Calculations on rhombohedral ordered AgTa0.5Nb0.5O3 (R3) with DFT (r2SCAN) yield a computed band gap of 1.94 eV.
Calculations on marcasite-type FeSe2 (Pnnm) (-1.5% uniaxial strain along [001]) with DFT (PBE) (remark: doubtful) yield a lattice constant a of 4.836 Å, a lattice constant b of 5.796 Å, a lattice constant c of 3.552 Å, a density of 7.132 g/cm³, a mean distance to the nearest neighbour of 2.371 Å and a shortest distance from Fe to its first shell of neighbours of 2.371 Å. Measurements on FeSe2 (Pnnm) find a = 4.8, b = 5.782, c = 3.583 Å (diffraction, on the paper's own axes). Measurements on unstrained FeSe2 (ferroselite, Pnnm) find a density of 7.134 g/cm³ (298 K, X-ray cell volume).
Calculations on trigonal AlSc2N3 (P-3m1) ([0001] axis strained uniaxially by +1.6%) with DFT (PBE) yield a computed smallest direct gap of 1.837 eV.
With DFT (PBE), we obtain for cubic MnPd6O8 (Fm-3m) a density of states within about 0.4 eV of the Fermi level of 0.605 states/eV per atom, a spin polarisation near the Fermi level of -2.83 % and a largest spin moment on one atom of 2.799 μB.
Calculations on orthorhombic ordered W0.6Mo0.4 (Fmmm) (-1% isotropic strain within the (001) plane) with DFT (PBEsol) yield a longest distance from Mo to its first shell of neighbours of 2.729 Å and a strain normal to the (001) plane of 0.889 %.
Calculations on Ga2NP (R3m) (-0.8% uniaxial strain along [0001]) with MACE-MPA-0 (machine-learned potential) yield a volume of 16.1 Å³/atom.
Calculations on wurtzite ZnTe (P63mc) (-1.5% biaxial strain in the (0001) plane) with DFT (PBEsol) yield a strain normal to the (0001) plane of 0.844 %.
With DFT (r2SCAN), we obtain for Ag2Ni5Ge4O14 (P-1) a net moment of 0.08 μB/atom.
Calculations on trigonal AlCuCo (P3m1) with DFT (PBE) yield a density of states within about 0.2 eV of the Fermi level of 0.888 states/eV per atom, a mean Fermi velocity of 2.502 10⁵ m/s, a spin polarisation near the Fermi level of -53.93 % and a largest spin moment on one atom of 1.240 μB.
Calculations on NaMnBi (P4/nmm) (-1.5% biaxial strain in the (110) plane) with TASK yield a net moment of 0.00 μB/atom.
With DFT (PBE), we obtain for rhombohedral PrCd3 (R-3m) (+2% isotropic strain within the (0001) plane) a lattice constant a of 5.313 Å, a lattice constant c of 12.66 Å, a density of 7.697 g/cm³, a mean distance to the nearest neighbour of 3.145 Å, a shortest distance from Cd to its first shell of neighbours of 3.126 Å and a longest distance from Cd to its first shell of neighbours of 3.257 Å.
With PBE+D3, we obtain for 2H-GaAgO2 (-3.6% isotropic strain within the (0001) plane) a computed band gap of 0.62 eV. In the lab, unstrained GaAgO2 (α, delafossite, R-3m) shows a band gap of 2.38 eV.